First-principles data

rock-salt SrTe (Fm-3m); vdW-DF-cx; elastic constant C33: 88.5 GPa; elastic constant C44: 14.8 GPa; elastic constant C66: 14.8 GPa
orthorhombic BaMgF4 (Cmc21); optB88-vdW; elastic constant C33: 97.9 GPa; elastic constant C44: 23.2 GPa; elastic constant C66: 31.8 GPa
Nb2SnC MAX phase (P63/mmc); revPBE; elastic constant C33: 243 GPa; elastic constant C44: 90.8 GPa; elastic constant C66: 78.0 GPa
tetragonal ZrSiS (P4/nmm); vdW-DF-cx; elastic constant C33: 236 GPa; elastic constant C44: 89.7 GPa; elastic constant C66: 137 GPa
TiN; LAK; elastic constant C33: 602 GPa; elastic constant C44: 173 GPa; elastic constant C66: 173 GPa; vs measured: C44 = 163 GPa (cubic)
cubic Cs2AgBiCl6; optB88-vdW; elastic constant C33: 49.1 GPa; elastic constant C44: 8.3 GPa; elastic constant C66: 8.3 GPa; vs measured: C44 = 8.55 GPa (single crystal, 293 K, Brillouin light scattering)
H-phase Ti2AlN; r2SCANh; elastic constant C33: 322 GPa; elastic constant C44: 142 GPa; elastic constant C66: 141 GPa
B2 YMg; MS2; elastic constant C33: 63.1 GPa; elastic constant C44: 47.3 GPa; elastic constant C66: 47.3 GPa; vs measured: C44 = 39 GPa
gamma-CuBr (F-43m); optB88-vdW; elastic constant C33: 53.5 GPa; elastic constant C44: 15.4 GPa; elastic constant C66: 15.4 GPa; vs measured: C44 = 14.7 GPa
cubic RbBH4 (F-43m); AM05; elastic constant C33: 24.9 GPa; elastic constant C44: 5.4 GPa; elastic constant C66: 5.4 GPa
rhombohedral K2Mg(CO3)2 (R-3m); HSE06+D3; elastic constant C33: 67.7 GPa; elastic constant C44: 10.7 GPa; elastic constant C66: 64.3 GPa
B2 CsI; revPBE+D3; elastic constant C33: 21.5 GPa; elastic constant C44: 5.8 GPa; elastic constant C66: 5.8 GPa; vs measured: C44 = 6.24 GPa (single crystal, 300 K)
C49 ZrSi2; HSE06+D3 (remark: perhaps far from converged in the k-mesh); elastic constant C33: 340 GPa; elastic constant C44: 135 GPa; elastic constant C66: 139 GPa
Ba2YCu4O8 (Cmmm); LAK; elastic constant C33: 190 GPa; elastic constant C44: 16.2 GPa; elastic constant C66: 56.4 GPa
Ta2AlC MAX phase; B3LYP; elastic constant C33: 335 GPa; elastic constant C44: 148 GPa; elastic constant C66: 79.5 GPa
palmierite-type Sr3(PO4)2; PBE+D3; elastic constant C33: 191 GPa; elastic constant C44: 42.9 GPa; elastic constant C66: 43.5 GPa
C15 ZrMo2; revPBE; elastic constant C33: 249 GPa; elastic constant C44: 63.3 GPa; elastic constant C66: 63.3 GPa
cubic Ta (Im-3m); B3LYP; elastic constant C33: 274 GPa; elastic constant C44: 76.6 GPa; elastic constant C66: 76.6 GPa; vs measured: C44 = 82.5 GPa (single crystal, 293 K, adiabatic)
monoclinic ZrO2 (P21/c); HSE06; elastic constant C33: 289 GPa; elastic constant C44: 87.0 GPa; elastic constant C66: 130 GPa
TbVO4 (I41/amd); PBE+D3; elastic constant C33: 306 GPa; elastic constant C44: 45.0 GPa; elastic constant C66: 15.6 GPa; vs measured: C66 = 13.1 GPa
Al (Fm-3m); AM05; elastic constant C33: 128 GPa; elastic constant C44: 42.6 GPa; elastic constant C66: 42.6 GPa; vs measured: C44 = 28.34 GPa (single crystal, 300 K)
Si; AM05; elastic constant C33: 156 GPa; elastic constant C44: 74.2 GPa; elastic constant C66: 74.2 GPa; vs measured: C33 = 166.1 GPa (single crystal, sample axes, axes 1 and 2 not cube axes, laser ultrasonics group velocity), C44 = 79.62 GPa (cubic, single crystal, 298 K)
413 MAX phase AlTi4N3; HSE06; elastic constant C33: 409 GPa; elastic constant C44: 177 GPa; elastic constant C66: 169 GPa
rutile TiO2 (P42/mnm); LAK; elastic constant C33: 509 GPa; elastic constant C44: 126 GPa; elastic constant C66: 230 GPa; vs measured: C33 = 481.9 GPa (rutile), C44 = 124 GPa (rutile, 298 K), C66 = 194.77 GPa (rutile, single crystal, 298 K)
NaCrSi2O6 (C2/c); LAK; elastic constant C33: 315 GPa; elastic constant C44: 77.2 GPa; elastic constant C66: 105 GPa
hexagonal La2O3; r2SCAN+rVV10; elastic constant C33: 134 GPa; elastic constant C44: 67.8 GPa; elastic constant C66: 43.7 GPa
cubic perovskite SrGeO3; SCAN; elastic constant C33: 324 GPa; elastic constant C44: 161 GPa; elastic constant C66: 161 GPa
NaCl-type LiI; r2SCAN; elastic constant C33: 34.5 GPa; elastic constant C44: 14.2 GPa; elastic constant C66: 14.2 GPa; vs measured: C44 = 13.5 GPa (300 K)
La3S4 (I-43d); r2SCANh; elastic constant C33: 106 GPa; elastic constant C44: 26.7 GPa; elastic constant C66: 26.7 GPa
tetragonal Fe2As (P4/nmm); r2SCAN+D3; elastic constant C33: 210 GPa; elastic constant C44: 18.5 GPa; elastic constant C66: 55.2 GPa
rock-salt YbS (Fm-3m); HSE06+D3; elastic constant C33: 173 GPa; elastic constant C44: 37.0 GPa; elastic constant C66: 37.0 GPa
rock-salt EuTe; RPBE; elastic constant C33: 73.1 GPa; elastic constant C44: 15.1 GPa; elastic constant C66: 15.1 GPa; vs measured: C44 = 16.3 GPa (77.6 K)